{"compound": "ZnCd5Te6", "space_group": "P31m", "method": "bond-order (force field)", "energy relative to the composition-weighted average of ZnTe and CdTe in their P63mc forms [meV atom⁻¹]": 6.554}
{"compound": "triclinic Cs2RbBi3Te2SSe3", "space_group": "P1", "method": "WC", "effective mass of electrons [mₑ]": 0.17}
{"compound": "trigonal Cs2PdF6", "space_group": "P-3m1", "system": "at 5 GPa", "method": "PBEsol", "theoretical VBM–CBM gap [eV]": 2.25}
{"compound": "cubic MgHfPd2", "space_group": "Fm-3m", "method": "BEEF-vdW", "mean atomic volume [Å³ per atom]": 17.6}
{"compound": "monoclinic NiAu3", "space_group": "C2/m", "method": "HSE06", "DOS within ~0.4 eV of EF [states/eV per atom]": 0.510}
{"compound": "MgSO4", "space_group": "Cmcm", "system": "at 7.5 GPa", "method": "PET-OMAD-S (machine-learned potential)", "compression modulus [GPa]": 107, "observed": "MgSO4 (Cmcm): bulk modulus = 64.11 GPa (neutron powder diffraction to 6.4 GPa at room temperature)"}
{"compound": "hexagonal YVB4", "space_group": "P6/mmm", "method": "LDA", "mean atomic volume [Å³ per atom]": 9.2}
{"compound": "tetragonal LiYO2", "space_group": "I41/amd", "method": "PBEsol", "remark": "doubtful", "reciprocal of the direction-averaged inverse hole effective mass [mₑ]": 0.913}
{"compound": "monoclinic BaBi2O4", "space_group": "C2/m", "method": "r2SCAN+D3(BJ)-ATM", "mean atomic volume [Å³ per atom]": 19.3}
{"compound": "tetragonal SrB2C2", "space_group": "I4/mcm", "method": "PET-OMAD-S (machine-learned potential)", "lowest q = 0 optical phonon frequency ν_opt (minus sign if imaginary) [1/cm]": 146.0, "directionally averaged lattice thermal conductivity κL at 300 K [W/(m K)]": 30.94, "κL (⊥ c, 300 K) [W/(m K)]": 41.11, "lattice thermal conductivity κL along c at 300 K [W/(m K)]": 10.61, "isotropic average of the lattice thermal conductivity tensor at 300 K in the absence of isotopic disorder [W/(m K)]": 33.63}
{"compound": "monoclinic Zr4V3CrGe4", "space_group": "C2/m", "method": "r2SCAN+rVV10", "DOS within ~0.4 eV of EF [states/eV per atom]": 0.470}
{"compound": "hexagonal NaICl2", "space_group": "P63/mmc", "method": "r2SCAN", "ΔEf [eV per atom]": -1.19}
{"compound": "θ-manganese mononitride", "space_group": "I4/mmm", "system": "-1.5% uniaxial strain along [110]", "method": "r2SCAN", "average Poisson strain [%]": 0.433}
{"compound": "orthorhombic Na2PbBr4", "space_group": "Cmmm", "method": "HSE06", "theoretical VBM–CBM gap [eV]": 4.11}
{"compound": "MgSnN2", "space_group": "Cm", "method": "PBEsol", "compression modulus [GPa]": 126}
{"compound": "trigonal Be2CdZnTe4", "space_group": "P3m1", "method": "DD-r2SCANH+SOC", "theoretical VBM–CBM gap [eV]": 2.14}
{"compound": "monoclinic IrSnTe", "space_group": "P21/c", "system": "-1.5% biaxial strain in the (001) plane", "method": "r2SCAN", "remark": "doubtful: two programs disagree under PBEsol", "energy relative to the unstrained structure [meV atom⁻¹]": 8.835}
{"compound": "tetragonal BaRhCoAs2", "space_group": "I-4m2", "method": "HSE06", "ΔEf [eV per atom]": -0.70}
{"compound": "trigonal Pt2CuB", "space_group": "P-3m1", "method": "HSE06", "DOS within ~0.2 eV of EF [states/eV per atom]": 0.129}
{"compound": "rhombohedral InGeSb2", "space_group": "R-3m", "method": "HSE06", "compression modulus [GPa]": 61}
{"compound": "CdHg2S3", "space_group": "P3m1", "method": "B3LYP", "theoretical lowest direct band-gap energy E_dir [eV]": 1.040}
{"compound": "orthorhombic Fe2MnPd", "space_group": "Cmmm", "method": "HSE06", "remark": "not the ground state; doubtful", "mean atomic volume [Å³ per atom]": 14.5}
{"compound": "tetragonal Mg2PdIn", "space_group": "P4/mmm", "method": "PET-OMat-S (machine-learned potential)", "modulus of rigidity (Hill average) [GPa]": 16.92, "Hill-averaged Young's modulus [GPa]": 46.55, "Poisson's ratio (Voigt–Reuss–Hill average)": 0.375, "polycrystalline longitudinal elastic wave velocity vl [km s⁻¹]": 3.788, "aggregate shear-wave velocity VS [km s⁻¹]": 1.692, "Debye temperature (elastic) [K]": 213.1}
{"compound": "tetragonal BeMg3Se4", "space_group": "I-42m", "method": "HSE06", "theoretical lowest direct band-gap energy E_dir [eV]": 3.754}